Calculated properties

PET-OMAD-S (machine-learned potential) gives a nanosheet of zirconium(IV) telluride (in-plane ε_xx = ε_yy = +0.75%) an energy difference ΔE with respect to the unstrained lattice of 0.650 meV atom⁻¹ and an average in-plane stress (tensile positive) of 0.327 N/m.
BKS (force field) gives alpha-cristobalite silicon(IV) oxide (P41212) (+2.4% [100] uniaxial strain) a volume per atom of 13 Å^3/atom. Experiment gives unstrained SiO2 (P41212) a volume of 14.27 Å³/atom (296 K, diffraction).
LDA predicts that a nanosheet of ZrSSe (in-plane ε_xx = ε_yy = +2%) has a hole effective mass (harmonic mean over directions) of 0.190 m₀, an energy difference ΔE with respect to the unstrained lattice of 8.855 meV atom⁻¹ and an average in-plane stress (tensile positive) of 1.745 N/m.
PBE+D3(BJ) gives In2SbBi (P4mm) (biaxially strained by +0.75% in the (001) plane) a lattice strain perpendicular to the (001) planes of -1.160 %.
LDA predicts that scandium monoarsenide (Fm-3m) (in the ScSb lattice) (remark: without LO-TO splitting) has a highest-frequency Γ mode without LO–TO splitting of 148 1/cm.
WC predicts that a nanosheet of VBiBr6 (+3% uniaxial strain along the shortest lattice vector, other dimensions fixed) has a maximum site-projected spin moment of 1.854 Bohr magnetons.
PET-OMat-S (machine-learned potential) gives Mg5Hg2S6Te (R3m) a polycrystalline shear modulus in the Voigt-Reuss-Hill approximation of 17.21 GPa, a polycrystalline Young's modulus (Hill) of 46.23 GPa, an elastic stiffness constant C11 of 77.33 GPa, an elastic stiffness constant C12 of 37.58 GPa, an elastic stiffness constant C13 of 32.18 GPa and an elastic stiffness constant C33 of 83.64 GPa.
PBEsol predicts that Hf3ZrO8 (P2/m) has a computed bandgap energy of 3.8 eV.
r2SCAN gives Ag4AsF (R-3m) (at 5 GPa) a N(E) within ~0.2 eV of E_F of 0.150 states/eV per atom.
LDA predicts that TeI2 (P42/mnm) has a volume per atom of 45 Å^3/atom.
r2SCAN gives CrB2 (P63/mmc) (at 8 GPa) a N(E) within ~0.4 eV of E_F of 0.323 states/eV per atom.
PBE gives CaSrO2 (P-6m2) an E_f of -2.7 eV atom⁻¹.
PET-OMAD-S (machine-learned potential) predicts that Sn2GaY2Sb (Amm2) has a frequency of the lowest Γ-point optical mode (negative values denote imaginary frequencies) of 43.97 1/cm.
PBE0 gives Ba2SnTiO6 (Amm2) a computed bandgap energy of 4.5 eV.
rSCAN predicts that MoW3Te8 (P-6m2) has a conduction-band effective mass of 0.48 m₀.
r2SCAN gives CdCaGe (P-62m) (in the CaCdSn lattice) a N(E) within ~0.2 eV of E_F of 0.097 states/eV per atom.
PBE predicts that ZnHgSe2 (P63mc) has a compression modulus of 48 GPa.
PBE predicts that neodymium copper oxide (I4/mmm) has a volume per atom of 13 Å^3/atom. In experiments on it, the volume is 13.57 Å³/atom (293 K, diffraction).
PET-OMat-S (machine-learned potential) predicts that Ge3SiO8 (Cmmm) (biaxially strained by +1.5% in the (100) plane) has an energy difference ΔE with respect to the unstrained lattice of 7.615 meV atom⁻¹ and an average in-plane stress (σ_xx + σ_yy)/2 (tensile > 0) of 8.417 GPa.
r2SCAN gives In6LaLi (P4/mmm) (remark: doubtful: the k-mesh, or the interpolation on it, may be too coarse; without LO-TO splitting) a highest-frequency Γ mode without LO–TO splitting of 210 1/cm.
PET-MAD-S 1.6+D3(BJ) (machine-learned potential) predicts that Zn2PBr (R3m) (biaxially strained by +1% in the (0001) plane) has a frequency of the lowest Γ-point optical mode (negative values denote imaginary frequencies) of 57.13 1/cm.
r2SCAN predicts that dicobalt carbide (Pnnm) (applied [001]–[010] shear of +3%) has an average nearest-neighbor distance of 1.873 Å, a shortest bond length from C to its first coordination sphere of 1.873 Å and a distance from C to its farthest first-shell neighbor of 1.902 Å.
WC gives CsCl-type LiPd (Pm-3m) (remark: doubtful: it includes the strain energy of another functional's geometry) an E_f of -0.4 eV atom⁻¹.
LDA gives a nanosheet of PtSnZr2Se8 (+0.8% uniaxial strain along the shortest lattice vector) an electron affinity of 5.4 eV.